Within r2SCAN meta-GGA, hexagonal Na₂WSe₄ in P6̄2m, #189 (remark: doubtful: it includes the strain energy of another functional's geometry) is found to have a formation energy from the elements of -0.66 eV per atom. Within DFT-LDA, titanium dioxide-II (remark: doubtful: it includes the strain energy of another functional's geometry) is found to have a formation energy from the elements of -3.39 eV per atom. Experiment gives TiO2 (tetragonal (γ)) a formation enthalpy of -3.26 eV/atom (298 K). Within SevenNet-l3i5+D3(BJ) (machine-learned potential), ScCdInO4 in R3m is found to have a formation energy from the elements of -2.11 eV per atom. tetragonal Sc₂AlN₃ in I4/mmm, #139 was studied in PET-MAD-S 1.6 (machine-learned potential), where its formation energy from the elements equals -1.87 eV per atom. Within DFT-LDA, monoclinic Ir₂Ni₆TiSi₃ in Pm, #6 (remark: doubtful: it includes the strain energy of another functional's geometry) is found to have a formation energy from the elements of -0.59 eV per atom. orthorhombic ScBa₂Cu₃O₇ in Pmmm, #47 was studied in DFT (PBEsol), where its formation energy from the elements equals -1.88 eV per atom. Within DFT (PBE), trigonal HgMn₃Te₄ in P3̄m1, #164 is found to have a formation energy from the elements of -0.09 eV per atom. Within DFT-LDA, tetragonal ordered In₀.₆₂₅Sc₀.₃₇₅N in P4̄, #81 (remark: doubtful: it includes the strain energy of another functional's geometry) is found to have a formation energy from the elements of -1.01 eV per atom. Within DFT (PBEsol), cubic AgCuPdSn in F4̄3m, #216 is found to have a formation energy from the elements of -0.16 eV per atom. rhombohedral Sr₂LaRuO₆ in R3̄, #148 was studied in AM05 (remark: doubtful: it includes the strain energy of another functional's geometry), where its formation energy from the elements equals -2.45 eV per atom. orthorhombic Ca₂NiH₄ in Cmmm, #65 was studied in DFT (PBE) (remark: doubtful: it includes the strain energy of another functional's geometry), where its formation energy from the elements equals -0.39 eV per atom. ZrPtSe2Te2 in P2/m was studied in DFT (PBEsol) (remark: doubtful: it includes the strain energy of another functional's geometry), where its formation energy from the elements equals -0.64 eV per atom. Al5As2Sb3 in R3m was studied in TPSS (remark: doubtful: it includes the strain energy of another functional's geometry), where its formation energy from the elements equals -0.24 eV per atom. tetragonal barium iron niobate in P4/mmm, #123 was studied in DFT-LDA (remark: not the ground state; doubtful: it includes the strain energy of another functional's geometry), where its formation energy from the elements equals -3.00 eV per atom. monoclinic ZrMoS₄ in Cm, #8 was studied in r2SCAN+rVV10 (remark: doubtful: it includes the strain energy of another functional's geometry), where its formation energy from the elements equals -1.22 eV per atom. Within DFT (PBEsol), rhombohedral Sc₂Hf₃C₄P in R3m, #160 is found to have a formation energy from the elements of -0.90 eV per atom. Within PET-OMat-S (machine-learned potential), L12 LaPd₃ in Pm3̄m, #221 is found to have a formation energy from the elements of -0.81 eV per atom. Within MACE-MPA-0 (machine-learned potential), tetragonal potassium alanate in I4̄m2, #119 is found to have a formation energy from the elements of -0.22 eV per atom. In the lab, KAlH4 (Pnma) shows a formation enthalpy of -166.6 kJ/mol. hexagonal Mg₂InAlO₅ in P6₃/mmc, #194 was studied in DFT (PBEsol), where its formation energy from the elements equals -2.51 eV per atom. Within DFT (PBEsol), tetragonal CeLaFe₂Pb₂ in P4mm, #99 (remark: doubtful) is found to have a formation energy from the elements of -0.06 eV per atom. Ta2O5 in C2/m (started as C2/m) was studied in DFT (PBEsol) (remark: doubtful: it includes the strain energy of another functional's geometry), where its formation energy from the elements equals -2.82 eV per atom. Measurements on Ta2O5 (phase not stated) find a formation enthalpy of -2090.9 kJ/mol, or -3.0958 eV/atom (298 K). monoclinic NbWV₂O₈ in P2/m, #10 was studied in DFT (PBE), where its formation energy from the elements equals -2.33 eV per atom. tetragonal thallium triiodide in I4/mmm, #139 was studied in PET-OMAD-S (machine-learned potential) (remark: doubtful: it includes the strain energy of another functional's geometry), where its formation energy from the elements equals -0.38 eV per atom. Within rev-vdW-DF2, trigonal HfSn₂S₃Se₃ in P3m1, #156 is found to have a formation energy from the elements of -0.76 eV per atom.